Simulation summary

simple cubic Ge (space group Pm-3m) | DFT (PBEsol) | mean atomic volume 19.2 A^3/atom; vs expt.: Ge (Fd-3m): volume 22.63 Å³/atom (298 K, diffraction)
Ruddlesden-Popper Rb2CdCl4, (100) face, d_slab = 13.0 Å | DFT (PBE) | calculated E_g 3.21 eV
Co2 Ni1 Si4 Ti2 (space group P3m1), (11-20) face, d_slab = 7.5 Å | DFT (PBEsol) | mean nearest-neighbour distance 2.299 angstrom | z_max − z_min of the slab's atomic positions 5.756 angstrom | minimum interatomic distance 2.263 angstrom
CoNi (space group R-3m), (10-10) surface, 5.6 Å film | WC (remark: doubtful) | total magnetic moment per atom 1.24 μB per atom
AuCuSn2 (space group P-3m1), (10-10) surface, 14.9 Å film | DFT (PBE) | E_vac − E_F 4.21 eV
Nb1 O3 Sr1 (space group P4/mbm) | SevenNet-0 (machine-learned potential) | mean atomic volume 13.6 A^3/atom; vs expt.: Nb1 O3 Sr1 (Pnma): volume 13.07 Å³/atom (diffraction)
ordered GaSe0.5S0.5 (space group R3m), two-dimensional (2D) nanosheet, 1 ML | PBE+D3(BJ) (remark: doubtful) | conduction band minimum below the vacuum level 3.66 eV
Al6 Cu5 Ir1 (space group Pmmm), neutral copper vacancy (VCu) (next to 8 Al and 6 Cu), 24-atom cell, μ_i = μ_i(pure element) | DFT (LDA) (remark: doubtful: it includes the strain energy of another functional's geometry) | ΔE_f 0.52 eV
Al2NP (space group R3m), (11-20) surface, 3.5 Å film | vdW-DF | conduction band minimum below the vacuum level 3.10 eV
Pb1 S1, (001)-oriented film, ~15 Å thick, outermost Pb replaced by Zn | PBEsol+U | E_vac − E_F 5.36 eV
Ag1 Br2 Cl3 Li1 Na3 (space group Imm2), (100) face, d_slab = 6.0 Å | hybrid DFT (HSE06) | conduction band minimum below the vacuum level 2.96 eV
ThCr2Si2-type LaPd2As2, neutral native lanthanum interstitial (La_i), 25-site supercell | DFT (PBE) | maximum displacement of a host atom from its unrelaxed position 2.191 angstrom
ordered Sb2Se1.5S1.5, two-dimensional (2D) nanosheet | DFT (LDA) | mixing enthalpy ΔH_mix with respect to Sb2S3 and Sb2Se3 in the same 2D structure 7.752 meV per atom
Hf1 O4 W1 (space group Cmmm), (010) face, d_slab = 14.0 Å | DFT (r2SCAN) (remark: doubtful: it includes the strain energy of another functional's geometry) | specific surface energy 0.96 J/m^2
As1 Co1 S1 (space group P213) | DFT (PBEsol) | conduction-band effective mass 2.43 mₑ
ordered Sn0.25Ge0.5Si0.25O2 (space group Pmmm) | DFT (r2SCAN) | calculated E_g 2.49 eV
ordered In0.75Ga0.25Se (space group P3m1), phosphorus incorporated on the selenium sublattice (PSe) (site 1 of 4), 1 out of 16 | PBE+D3(BJ) (remark: doubtful: the moment doesn't fit the electron count, so bands are partly filled on this k-mesh) | total spin magnetic moment of the cell 0.555 Bohr magnetons | largest local spin magnetic moment μ_spin 0.062 Bohr magnetons
Nb1 O4 Y1 (space group P21), (100) face, d_slab = 5.1 Å | DFT (PBEsol) | conduction band minimum below the vacuum level 4.01 eV
Al2 Cu1 (space group Immm), gallium incorporated on the aluminum sublattice (GaAl), 1 out of 18 | PET-MAD-S 1.6 (machine-learned potential) | energy of substitution 0.15 eV
3R-NbS2, two-dimensional (2D) nanosheet, thickness of 2 layers | DFT (LDA) | density of states within about 0.2 eV of the Fermi energy 0.903 states/eV per atom
Al1 S2 Se2 V1 (space group Pm) | PBE+D3(BJ) | lattice parameter a 5.752 angstrom | lattice constant b 3.293 angstrom | c lattice constant 6.024 angstrom | ρ 4.366 g/cm^3 | mean nearest-neighbour distance 2.378 angstrom | interaxial angle β in the conventional cell 90.53 °
ordered Mg0.5Zn0.5Rh2O4 (space group F-43m) | PBE+U | hole conductivity effective mass (directional harmonic mean) 2.477 mₑ
La1 Nb1 O8 Ta1 Y1 (space group C2) | HSE06@PBE | calculated E_g 5.69 eV
ordered In0.25Ga0.75Te0.5Se0.25S0.25 (space group Cm) | rev-vdW-DF2 | mean atomic volume 28.4 A^3/atom
PdZn, (101) film, about 9 Å thick | DFT (PBE) | calculated E_g 0.00 eV
ordered W0.5Mo0.5Te2 (space group P-3m1), antimony incorporated on the tellurium sublattice (SbTe) (site 3 of 4), 1 out of 24 | rVV10 | lattice parameter a 3.603 angstrom | c lattice constant 28.23 angstrom | average of the 3 shortest interatomic distances from the doping site 2.776 angstrom | relative variation of the volume per atom -0.606 %
F12 Ge1 K4 Pt1 (space group P-3m1), neutral hydrogen interstitial (H_i), 36-site supercell | DFT (PBEsol) | total spin magnetic moment of the cell 1 Bohr magnetons | largest local spin magnetic moment μ_spin 0.452 Bohr magnetons
wurtzite AlP, (11-20) face, d_slab = 9.7 Å | PBE+D3 (remark: doubtful: it includes the strain energy of another functional's geometry) | specific surface energy 1.03 J/m^2
In1 Lu1 O3 (space group R-3), (0001) face, d_slab = 9.8 Å | HSE06@PBE | valence band maximum below the vacuum level 5.12 eV
Al3 Ru2 (space group I4/mmm), neutral aluminum antisite on the ruthenium site (AlRu), 25-site supercell | optB88-vdW | density of states within about 0.4 eV of the Fermi energy 0.308 states/eV per atom
Bi2Sb2STe3Se2 (space group Pm) | PBE+D3 (remark: doubtful: it includes the strain energy of another functional's geometry) | formation energy per atom -0.25 eV atom⁻¹
C1 Nb2 S2, two-dimensional (2D) nanosheet | PBEsol+SOC | density of states within about 0.4 eV of the Fermi energy 0.270 states/eV per atom